Computed values

PBEsol+DMFT predicts that ordered MnS0.75Se0.25 (space group #8) (keeping the Cd4S3Se lattice) has a calculated E_gap of 2.56 eV.

DD-RSH-CAM predicts that RbYIn2F6 (space group R3) (at 1.5 GPa) has a calculated E_gap of 5.43 eV.

M06-SX predicts that SrY2Al9 (space group R-3m) (on the lattice of LaY2Al9) has a calculated E_gap of 0.00 eV.

DFT-HSE06 gives ordered Sc0.75Al0.25N (space group #12) (under biaxial strain of +1.5% in the (001) plane) a calculated E_gap of 1.29 eV.

DFT-HSE06 predicts that Y2O2Se (space group #164) (+3.6% equibiaxial strain in (0001), other strain components zero) has a calculated E_gap of 3.29 eV.

optB86b-vdW gives Au3Sn6BiSb2 (space group #12) a calculated E_gap of 0.00 eV.

r2SCAN+D4 gives B3GaAs4 (space group #156) (remark: doubtful: the gap is so narrow that the bands may be crossed or inverted) a calculated E_gap of 0.05 eV.

DFT-HSE06 predicts that PbGeSi4 (space group P3m1) has a calculated E_gap of 0.00 eV.

DFT-r2SCAN gives SrAg2P2 (space group I4/mmm) a calculated E_gap of 0.00 eV.

r2SCAN+D3(BJ)-ATM predicts that A15 Ti3Ir (under biaxial strain of +3.6% in the (001) plane) has a calculated E_gap of 0.00 eV. When unstrained Ti3Ir (A15, Pm-3n) is measured, the band gap is 0 eV (a metal, no gap).

DFT-HSE06 predicts that TiAgZnIn (space group #99) has a calculated E_gap of 0.00 eV.

DFT-HSE06 gives Na4AuCl3 (space group #221) a calculated E_gap of 4.17 eV.

MS2 predicts that CuIn2AsSe2 (space group #119) (under biaxial strain of -3% in the (001) plane) has a calculated E_gap of 0.00 eV.

DFT (LDA) predicts that hexagonal diamond Si (space group #194) has a calculated E_gap of 0.28 eV. In the lab, it shows a band gap of 1.2 eV (4-layer polytype, optical transmission).

HISS predicts that Pt2InF8 (space group C2/m) (+2% biaxial strain in the (010) plane) has a calculated E_gap of 0.00 eV.

TPSSh predicts that AlAsO4 (space group #65) has a calculated E_gap of 2.79 eV.